DFT results

Task: estimate the DFT (PBE) result for 2H-WSSe in P6_3mc.
Answer: computed direct band gap 1.726 eV
Experiment gives WSSe (alloy, P63/mmc) an optical gap of 1.77 eV (1 layer, micro-photoluminescence peak).

Task: estimate the HSE06@PBE result for a (0001) surface slab of SiO2 (about 7 Å thick, with Se for the outermost O).
Answer: computed direct band gap 3.482 eV

Task: estimate the PBEsol+D3(BJ) result for a nanosheet of LiOH in P4/nmm (3 layers).
Answer: computed direct band gap 3.873 eV

Task: estimate the HSE06@PBE result for a sheet of GaSe in P-6m2 (3 layers).
Answer: computed direct band gap 1.943 eV
In the lab, bulk GaSe (P-6m2) shows a smallest direct gap of 2.13 eV (10 K, quoted from Cingolani 1988).

Q: What does HSE06@PBE give for a nanosheet of LuOBiS2 in P4/nmm (2 layers)?
A: The computed direct band gap is 0.918 eV.

Task: estimate the DFT-LDA result for a sheet of 3R-MoSe2 in R3m (2 layers).
Answer: computed direct band gap 1.330 eV
Experiment gives bulk MoSe2 (P63/mmc) a smallest direct gap of 1.54 eV (spectroscopic ellipsometry).

Q: What does DFT (PBEsol) give for the (11-20) surface of InAlCTe in R3m (5.8 Å film)?
A: The computed direct band gap is 0.444 eV.

Q: What does DFT (PBEsol) give for ordered Mg0.5Cd0.5S in P4/mmm (remark: doubtful: the gap is so narrow that the bands may be crossed or inverted)?
A: The computed direct band gap is 1.391 eV.

Task: estimate the HSE03 result for ordered AlP0.4As0.6 in Cm.
Answer: computed direct band gap 2.361 eV

Task: estimate the r2SCAN+D3(BJ) result for AlN in F-43m.
Answer: computed direct band gap 4.898 eV
In the lab, AlN (F-43m) shows a smallest direct gap of 5.93 eV (film, spectroscopic ellipsometry).

Q: What does DFT (PBEsol) give for the (10-10) surface of Rb2LiRhCl6 in P-3m1 (17.9 Å film)?
A: The computed direct band gap is 1.648 eV.

Q: What does DFT (PBEsol) give for the (0001) surface of beta-Si3N4 in P6_3/m (7.3 Å film)?
A: The computed direct band gap is 1.924 eV.
When bulk Si3N4 (γ, spinel, Fd-3m) is measured, the band gap is 5.05 eV (direct).

Task: estimate the TPSS result for Mg2PCl in P3m1.
Answer: computed direct band gap 1.948 eV

Task: estimate the HSE06 hybrid DFT result for SnPtS2Se2 in Pm.
Answer: computed direct band gap 1.091 eV

Task: estimate the HSE06@PBE result for the (001) surface of NaCl-type NaH (7.2 Å film).
Answer: computed direct band gap 5.229 eV

Task: estimate the HSE06@PBE result for the (11-20) surface of ordered InP0.5As0.5 in P3m1 (4.2 Å film).
Answer: computed direct band gap 2.485 eV

Task: estimate the HSE06@PBE result for the (100) surface of tetragonal perovskite SrHfO3 (5.7 Å film).
Answer: computed direct band gap 5.244 eV
Measurements on SrHfO3 (Pnma) find a band gap of 6.1 eV (film, spectroscopic ellipsometry).

Q: What does DFT (PBEsol) give for the (10-10) surface of 2H-ZnS (9.8 Å film)?
A: The computed direct band gap is 2.281 eV.
When bulk ZnS (2H, P63mc) is measured, the band gap is 3.91 eV (2 K, gap at Gamma).

Task: estimate the HSE06@PBE result for ordered Ga0.5Al0.5P0.5As0.5 in P3m1.
Answer: computed direct band gap 1.984 eV

Task: estimate the HSE06@PBE result for PbGeO2 in Pc.
Answer: computed direct band gap 3.174 eV

Q: What does HSE06@PBE give for the (110) surface of double perovskite Cs2NaInCl6 (11.1 Å film)?
A: The computed direct band gap is 4.337 eV.
Experimentally, bulk Cs2NaInCl6 (Fm-3m) has an optical gap of 4.9 eV (powder, UV-vis absorption).

Q: What does r2SCAN meta-GGA give for the (110) surface of ordered Sc0.5In0.5N in P4/mmm (6.8 Å film) (remark: doubtful: the gap is so narrow that the bands may be crossed or inverted)?
A: The computed direct band gap is 0.776 eV.

Q: What does HSE06@PBE give for InGaAlP3 in Imm2?
A: The computed direct band gap is 2.277 eV.

Q: What does HSE06 hybrid DFT give for a nanosheet of GaGeTe in R-3m (2 layers)?
A: The computed direct band gap is 1.212 eV.

Q: What does PBE+D3(BJ) give for ordered In0.75Ga0.25Te0.25Se0.75 in Cm?
A: The computed direct band gap is 0.311 eV.

Task: estimate the r2SCAN meta-GGA result for the (010) surface of Sb4SeTe5 in Cm (8.5 Å film).
Answer: computed direct band gap 1.006 eV

Q: What does r2SCAN meta-GGA give for the (010) surface of InGaPAs in Cm (4.1 Å film)?
A: The computed direct band gap is 2.219 eV.

Task: estimate the HSE03 result for the (110) surface of chalcopyrite ZnSiAs2 (4.0 Å film).
Answer: computed direct band gap 1.647 eV
As measured, bulk ZnSiAs2 (I-42d) has a smallest direct gap of 2.12 eV (300 K, reflectance spectra).

Task: estimate the HSE06@PBE result for the (010) surface of ordered In0.5Al0.5P in Pmc2_1 (13.8 Å film) (remark: doubtful: the step to a band edge, which was taken from another method's bands, may not hold here).
Answer: computed direct band gap 2.469 eV
In the lab, In0.5Al0.5P (alloy, F-43m) shows a smallest direct gap of 2.69 eV (film, 5 K).

Q: What does B3LYP give for the (10-10) surface of In3Al3P3Sb2As in P31m (6.3 Å film)?
A: The computed direct band gap is 1.982 eV.

Task: estimate the PBE+D3 result for ordered AlSe0.5S0.5 in R3m.
Answer: computed direct band gap 2.415 eV

Q: What does DFT (PBE) give for the (11-20) surface of Hg2SeTe in P3m1 (9.1 Å film)?
A: The computed direct band gap is 0.732 eV.